| compound | space group | case | measured | method | remark | result |
|---|---|---|---|---|---|---|
| CdIn$_{2}$SiAs$_{2}$P$_{2}$ | Fmm2 | - | - | r2SCAN+rVV10 | - | conduction-band effective mass 0.09 m_e |
| Ra2LaMoO6 | Fm-3m | - | - | DFT-HSE06 | - | density of states within about 0.2 eV of the Fermi energy 0.324 states/eV per atom |
| Ir2SnPb3 | Pn-3m | +4.5% shear strain between [001] and [110] | - | PET-OMAD-S+D3(BJ) (machine-learned potential) | - | strain energy 2.699 meV atom⁻¹; shear stress component 0.856 GPa |
| YTiAl | P4/nmm | on the lattice of YHfAl | - | DFT-r2SCAN | - | bulk resistivity × MFP, c direction 24.23 10⁻¹⁶ Ω m² |
| Ti3Mo2Al | P4/mmm | - | - | DFT-HSE06 | - | wavenumber of the lowest-lying optical phonon at the Brillouin zone centre (negative if imaginary) 86.79 cm⁻¹ |
| Hf3MoIr2 | Cmmm | - | - | DFT-HSE06 | - | formation energy -0.8 eV atom⁻¹ |
| cotunnite HfO$_{2}$ | Pnma | -3% uniaxial strain along [010], other dimensions held | unstrained HfO2 (phase not stated): static permittivity = 25 (bulk value) | DFT-r2SCAN | - | static dielectric constant ε$_{0}$ 23 |
| CoAl$_{3}$ | Cmcm | - | - | DFT-r2SCAN | - | average volume per atom 13 A^3/atom |
| BaClBr | P4/nmm | - | - | DFT-PBEsol | - | average volume per atom 34 A^3/atom |
| W$_{3}$Ti | Pmm2 | on the lattice of W3Mo | - | DFT-HSE06 | doubtful | density of states within about 0.2 eV of the Fermi energy 0.633 states/eV per atom |
| ordered Si$_{0.5}$Sn$_{0.5}$ | P$\bar{6}$m2 | +0.8% biaxial strain in the (0001) plane | - | DFT-HSE06 | - | strain component in the direction normal to (0001) -0.240 % |
| Ba$_{2}$Sr$_{2}$Zn$_{4}$Si$_{3}$Ge | I4mm | - | - | PET-OMAD-S (machine-learned potential) | without LO-TO splitting | highest Γ-point phonon frequency 264 cm⁻¹ |
| La$_{2}$MnFeO$_{6}$ | R$\bar{3}$ | - | - | r2SCAN+rVV10 | - | average volume per atom 12 A^3/atom |
| C15 TaCr$_{2}$ | - | - | TaCr2 (P63/mmc): volume = 14.11 Å³/atom (diffraction) | optB88-vdW | - | average volume per atom 14 A^3/atom |
| In$_{3}$AlP$_{2}$As$_{2}$ | R3m | - | - | DFT-PBEsol | - | formation energy -0.3 eV atom⁻¹ |
| BeGaAlTe$_{4}$ | I$\bar{4}$ | +1.6% biaxial strain in the (001) plane, other dimensions held | - | evGW0@r2SCAN | - | computed lowest direct band-gap energy E$_{dir}$ 2.727 eV |
| Sn$_{3}$S$_{5}$Te | P31m | - | - | vdW-DF-C09 | doubtful: it relaxed to a cell whose proportions differ from the given one's by over 8% | average volume per atom 24 A^3/atom |
| Pb2ZnO3 | Immm | - | - | BEEF-vdW | - | average volume per atom 16 A^3/atom |
| Hg$_{3}$S$_{2}$Se | Imm2 | - | - | DFT-r2SCAN | - | formation energy -0.2 eV atom⁻¹ |
| SrAuZn$_{2}$Si | Fmm2 | - | - | vdW-DF | - | density of states within about 0.4 eV of the Fermi energy 0.335 states/eV per atom; mixing energy relative to SrAuZn$_{3}$ and SrAuSi$_{3}$ in the I4mm structure -86.45 meV atom⁻¹ |
| 2H-MoTe$_{2}$ | P6$_{3}$/mmc | -1% uniaxial strain along [1-100] | MoTe2 (P63/mmc): smallest direct gap = 1.06 eV (roughly, as the A exciton's energy, at an unstated temperature, by spectroscopic ellipsometry, on exfoliated multilayer flakes) | r2SCAN0 | - | computed lowest direct band-gap energy E$_{dir}$ 2.220 eV |
| Zr$_{4}$GaSnC$_{2}$ | P$\bar{6}$m2 | - | - | DFT-HSE06 | - | stiffness matrix element C33 259.1 GPa; stiffness matrix element C44 100.9 GPa; ν (Hill average) 0.207; longitudinal wave velocity of the polycrystalline aggregate 6.335 km s⁻¹; polycrystalline shear wave velocity 3.850 km s⁻¹; θ$_{D}$ from the mean sound velocity 489.0 K |
| ZrNb$_{3}$Al$_{2}$C$_{2}$ | P3m1 | - | - | r2SCAN+rVV10 | - | average volume per atom 15 A^3/atom |
| La$_{2}$NiInC | P4/mmm | - | - | HISS | - | average volume per atom 23 A^3/atom |
| CuSn2 | Pnnm | - | - | DFT-PBEsol | - | formation energy 0.0 eV atom⁻¹ |
| Sc$_{4}$SnN$_{2}$S | P$\bar{6}$m2 | - | - | AM05 | - | average volume per atom 15 A^3/atom |
| CsRbCd$_{2}$As$_{2}$ | P4mm | - | - | PET-MAD-S 1.6 (machine-learned potential) | - | bulk modulus B 21 GPa |
| ordered NbAs$_{0.4}$P$_{0.6}$ | P$\bar{6}$m2 | - | - | DFT-PBEsol | - | bulk modulus B 189 GPa |
| MgAu$_{2}$O$_{4}$ | I4$_{1}$/a | - | - | r2SCAN+D3(BJ) | - | average volume per atom 12 A^3/atom |
| HfMoCN | Pmn2$_{1}$ | - | - | DFT (LDA) | doubtful: it includes the strain energy of another functional's geometry | formation energy -0.7 eV atom⁻¹ |
| Sc$_{2}$InGaN$_{4}$ | C2/m | - | - | PET-OMAD-S+D3(BJ) (machine-learned potential) | - | average volume per atom 11 A^3/atom |
| TiNiCuAl | F$\bar{4}$3m | -0.5% biaxial strain in the (001) plane | - | DFT-PBEsol | without LO-TO splitting | highest Γ-point phonon frequency 317 cm⁻¹ |